| compound | symmetry | case | lab value | theory | remark | result |
|---|---|---|---|---|---|---|
| AlZr3 | Pmmn | - | - | DFT-PBEsol | doubtful: the average over energy may be far from the value at the Fermi level itself, and can even change the other way | density of states within about 0.2 eV of the Fermi level 0.891 states/eV per atom |
| WSSe | P-3m1 | (0001) in-plane biaxial strain of -2.4%, no out-of-plane cell relaxation | - | rev-vdW-DF2 | - | energy relative to the unstrained cell 20.13 meV/atom; mean in-plane stress, positive in tension -6.946 GPa |
| AlInSi2S6 | Cm | -1.2% uniaxial strain along [100] | - | HSE06+D3(BJ) | - | calculated smallest direct gap 2.467 eV; energy relative to the unstrained cell 0.483 meV/atom; uniaxial stress, positive in tension -0.668 GPa |
| cuprous chromite | Cmcm | - | - | PBEsol+SOC | - | net moment 0.00 μB/atom |
| SnZr2S2Se4 | P3m1 | -2.4% axial strain in the [11-20] direction | - | r2SCAN+D3(BJ) | without LO-TO splitting | top optical phonon 334 cm-1 |
| SiGe | C2/c | - | - | r2SCAN+rVV10 | - | volume 21.2 Å³/atom |
| Ga5P3Sb2 | I-4m2 | - | - | DFT-r2SCAN | - | transverse speed of sound in a polycrystal 3.037 km/s; elastic Debye temperature 350.3 K |
| Li2ClI | I-42d | (001) in-plane biaxial strain of +3%, no out-of-plane cell relaxation | - | DFT-HSE06 | - | calculated smallest direct gap 5.322 eV |
| SrSiN2 | Cmce | - | SrSiN2 (P21/c): volume 13.81 Å³/atom (diffraction) | DFT-PBEsol | - | volume 13.6 Å³/atom |
| Mg2Al3InO8 | Cm | - | - | DFT-r2SCAN | - | energy of formation -2.84 eV/atom |
| Ga2ZrLuLa | I-4m2 | - | - | DFT-HSE06 | - | elastic constant C33 140.7 GPa; elastic constant C44 42.20 GPa; Poisson's ratio (Hill average) 0.263; longitudinal speed of sound in a polycrystal 4.075 km/s; transverse speed of sound in a polycrystal 2.311 km/s; elastic Debye temperature 261.0 K |
| Ru2LaGe2 | I4/mmm | - | - | HISS | - | density of states within about 0.2 eV of the Fermi level 0.315 states/eV per atom |
| Au2K6SeS3 | R3 | - | - | DFT-r2SCAN | - | density 3.433 g/cm³; mean distance to the nearest neighbour 2.775 Å; lattice constant a 8.697 Å; lattice constant c 17.80 Å; mean distance from Se to its nearest neighbour 2.427 Å; mean distance from S to its nearest neighbour 2.319 Å |
| strontium selenide | P6_3/mmc | - | - | DFT (LDA) | - | shear modulus (Hill average) 28.39 GPa; Young's modulus (Hill average) 71.31 GPa; elastic constant C11 78.58 GPa; elastic constant C12 35.21 GPa; elastic constant C13 26.32 GPa |
| VNb5 | C2/m | - | - | PET-OMAD-S (machine-learned potential) | - | lowest optical phonon at the zone centre (negative if imaginary) 105.9 cm⁻¹ |
| Li3CsBr4 | Pm-3m | - | - | AM05 | - | volume 32.2 Å³/atom |
| Co3Si | P6_3/mmc | +2.4% axial strain in the [0001] direction | - | DFT-HSE06 | - | lowest optical phonon at the zone centre (negative if imaginary) 15.62 cm⁻¹ |
| scheelite-type PWO | I4_1/a | relaxed from I41/a | volume 14.91 Å³/atom (1 K, diffraction) | MS-B86bl | - | volume 15.7 Å³/atom |
| Mo3Ir | P2/m | - | - | AM05 | - | density of states within about 0.2 eV of the Fermi level 0.985 states/eV per atom; mean Fermi velocity 4.024 10⁵ m/s |
| Nb3TaSe2 | P4mm | biaxial ε_∥ = +1.5%, (001) plane | - | HSE06+D3(BJ) | - | density of states within about 0.2 eV of the Fermi level 0.381 states/eV per atom; energy relative to the unstrained cell 9.391 meV/atom; mean in-plane stress, positive in tension 5.852 GPa |
| PbAg2SeTe2 | Cmc2_1 | - | - | r2SCAN+D3(BJ) | - | density of states within about 0.4 eV of the Fermi level 0.505 states/eV per atom |
| InB3Sb2As2 | Amm2 | biaxial ε_∥ = -1.5%, (001) plane | - | DFT-HSE06 | - | lowest optical phonon at the zone centre (negative if imaginary) 20.81 cm⁻¹ |
| WHf2S3Se3 | P3m1 | - | - | vdW-DF-C09 | doubtful: it includes the strain energy of another functional's geometry | energy of formation -1.20 eV/atom |
| AuC2N3 | Cmcm | +1.2% biaxial strain in the (001) plane | - | HSE06+D3 | - | lowest optical phonon at the zone centre (negative if imaginary) 13.16 cm⁻¹ |